Ta4TiAl3 (space group Fmmm) was studied in PBEsol+DMFT, where its calculated band gap equals 0.00 eV.
Cl (space group Cmce) (at 1.5 GPa) was studied in HSE06+D3, where its calculated band gap equals 4.25 eV.
Cs2AgBiBr6 (space group Fm-3m) was studied in SCAN, where its calculated band gap equals 1.44 eV. In experiments on Cs2AgBiBr6 (Fm-3m), the band gap is 1.95 eV (double perovskite).
Fe₆GaGe₂ (space group P6̄2m, no. 189) was studied in PBEsol+SOC, where its calculated band gap equals 0.00 eV.
PdNiSn2 (space group P4mm) (+1.5% biaxial strain in the (001) plane) was studied in HSE06, where its calculated band gap equals 0.00 eV.
Within MS0, Sc8C2N2Se3S (space group C2/m) (-4.5% biaxial strain in the (001) plane) is found to have a calculated band gap of 0.00 eV.
SrCrF₄ (space group I4/mcm, no. 140) (spin-polarized, FM) was studied in M05-2X, where its calculated band gap equals 7.77 eV.
Within r²SCAN, W2RuPt (space group Pmmm) is found to have a calculated band gap of 0.00 eV.
PbCd2STe2 (space group Imm2) was studied in revM11, where its calculated band gap equals 5.84 eV.
Within HSE06, ordered Mg₀.₄Hg₀.₆Te (space group I4̄m2, no. 119) (ε_biax = +1.6% in the (001) plane, all other strains zero) is found to have a calculated band gap of 0.96 eV.
Within PBEsol, AuBGeS4 (space group I-4) (on the lattice of AgBGeS4) is found to have a calculated band gap of 1.02 eV.
Within PBEsol, DyCuOSe (space group P4/nmm, no. 129) (under biaxial strain of -1.5% in the (100) plane) is found to have a calculated band gap of 0.00 eV.
Zn₄Be₃Se₃Te₄ (space group R3m, no. 160) was studied in r²SCAN, where its calculated band gap equals 1.37 eV.
Within HSE06, Sc₈Pt₄Cu₂ZnCd (space group P2/m, no. 10) (under biaxial strain of -1.6% in the (001) plane) is found to have a calculated band gap of 0.00 eV.
Au₂GeSe₃ (space group Imm2, no. 44) was studied in EV93, where its calculated band gap equals 0.00 eV.
Within DD-r2SCANH, C₂₄H₂₂N₂O₄ (space group P1̄, no. 2) (P = 1.5 GPa) is found to have a calculated band gap of 3.13 eV.
Within PBEsol, AgAlO₂ (space group P6₃/mmc, no. 194) is found to have a calculated band gap of 1.53 eV. Experiment gives AgAlO2 (Pna21) a band gap of 2.95 eV (powder).
Within r²SCAN, Mo₄IrRhCu₂ (space group P4/mmm, no. 123) is found to have a calculated band gap of 0.00 eV.
NbFe₂Co₈ (space group C2/m, no. 12) ([010], [100] shear strain component = +3.6%) was studied in PBEsol, where its calculated band gap equals 0.00 eV.
SrPbGe₂O₆ (space group Fm3̄m, no. 225) (+0.75% strain applied along the [111] axis) was studied in rSCAN, where its calculated band gap equals 0.42 eV.
Within sX-LDA, Pb₂SnS₃ (space group Pmmn, no. 59) (ε_biax = +1% in the (001) plane, all other strains zero) is found to have a calculated band gap of 0.92 eV.
Ti₂N₂S (space group Cmc2₁, no. 36) (+1% strain applied along the [001] axis) was studied in HISS, where its calculated band gap equals 2.49 eV.
Within PBEsol+DMFT, H4MnP3NS6 (space group R3) is found to have a calculated band gap of 2.81 eV.
Within PBEsol, Ti3Ru2Cu (space group I4/mmm) (I4/mmm order with 56% unlike pairs) is found to have a calculated band gap of 0.00 eV.